Fr4OCl2, (100) film, about 14 Å thick (on the ordered crystal's own axes), with Cs for the outermost Fr by HISS+SOC -> computed Eg^dir 1.860 eV
MgZn3O4(010) surface in P21/m, No. 11, 7.5 Å thick by HSE06 -> computed Eg^dir 1.881 eV; vs experiment: Mg0.25Zn0.75O (alloy, wurtzite, P63mc): band gap 3.8 eV (film, 300 K, optical absorption)
SrCu2Se2(11-20) surface in P-3m1, No. 164, 8.2 Å thick by HISS+SOC -> computed Eg^dir 2.253 eV
Pt4SSe4Te3 in Pm, No. 6, isolated sheet, 1-layer by rVV10 -> computed Eg^dir 0.637 eV
GeS in P63mc, sheet, 1 layer by HISS -> computed Eg^dir 3.835 eV; vs experiment: bulk GeS (Pnma): smallest direct gap 1.7 eV (single crystal, 20 K, photoreflectance)
Ra2TeH2 in I4/mmm, No. 139 by HSE06 -> computed Eg^dir 2.566 eV
ZnBr2(110) surface in I-42d, No. 122, 6.1 Å thick by HSE12 -> computed Eg^dir 5.050 eV
monoclinic NaSbS2(001) surface in C2/c, No. 15, 11.3 Å thick by PBEsol -> computed Eg^dir 0.380 eV; vs experiment: NaSbS2 (alloy, Fm-3m): smallest direct gap 2.0 eV (film, optical absorption)
ZnTe(11-20) surface in P6422, No. 181, 5.0 Å thick by HSE06 -> computed Eg^dir 2.006 eV; vs experiment: bulk ZnTe (F-43m): band gap 2.26 eV (298 K)
hexagonal K3Bi in P63/mmc, (0001) surface, 16.3 Å film by HISS+SOC -> computed Eg^dir 0.284 eV
MgCdHgTe3 in Cm, No. 8 by SCAN+rVV10 -> computed Eg^dir 0.825 eV
Fr2ScInCl6(110) surface in Fm-3m, No. 225, 11.6 Å thick by HSE06 -> computed Eg^dir 3.485 eV